First-principles data

Calculations on a sheet of Ge5SiP6 with HSE03 yield an ionization energy of 6.0 eV.
Calculations on a N dopant on an O site (site 2 of 4) in TiZr2HfO8 (space group P2) (site fraction 1/32) with r²SCAN yield a cell spin magnetic moment of 1 μB and a maximum spin magnetic moment on a single atom of 0.624 μB.
Calculations on a neutral Pd monovacancy in Ni3Pd2PtSi3 (space group Amm2) (36-site supercell, all Δμ = 0 relative to the elemental phases) with PBEsol yield an E_form of 1.8 eV.
Calculations on a neutral P vacancy in ThCr2Si2-type LaCo2P2 (space group I4/mmm) (25-atom cell) with PBEsol yield an average nearest-neighbor outward relaxation at the defect site of 0.039 Å and a largest displacement magnitude among host-lattice atoms of 0.109 Å.
Calculations on WAlN2 (space group Cm) with PET-OMat-S (machine-learned potential) yield a Hill-averaged shear modulus G_H of 149.5 GPa, a Young's modulus E in the Hill approximation of 380.9 GPa and a maximum zone-centre vibrational frequency of the computational cell of 724.4 cm⁻¹.
Calculations on B4P3N (space group P-43m) with PBE (remark: doubtful) yield a one-third of the trace of the high-frequency dielectric tensor of 9.013.
Calculations on Cd2Br3Cl (space group Fmm2) with RPBE+D3 yield an average electron effective mass of 0.33 mₑ.
Calculations on a (1 0 0)-oriented surface of kesterite ZnAg2SiSe4 (9.0 Å thick film) with PBE yield an ionization energy of 5.6 eV.
Calculations on a neutral Zn monovacancy (site 3 of 4) in Zn4CdMgO6 (space group Cm) (36-site supercell, all Δμ = 0 relative to the elemental phases) with PBE yield an E_form of 5.4 eV.
With PBE+D3(BJ), we obtain for the (11-20) surface of Ga2TeSe (space group R-3m) (5.9 Å film) a calculated E_g of 0.0 eV. Experimentally, GaTe0.5Se0.5 (alloy, monoclinic, C2/m) has a band gap of 1.8 eV (nanostructure, photoluminescence).
Calculations on a neutral Al monovacancy in AlAg (space group P-6m2) (biaxially strained by +0.8% in the (0001) plane, cell of 36 atoms) with PBEsol yield an average nearest-neighbor outward relaxation at the defect site of -0.033 Å and a largest displacement magnitude among host-lattice atoms of 0.065 Å.
Calculations on Ge4SeS3 (space group R3m) with rVV10 yield a hole effective mass m_h* harmonically averaged over directions of 0.408 mₑ, a Hill-averaged shear modulus G_H of 22.43 GPa, a Young's modulus E in the Hill approximation of 56.66 GPa, an elastic constant C11 of 92.39 GPa, an elastic constant C12 of 30.25 GPa and an elastic constant C13 of 28.26 GPa.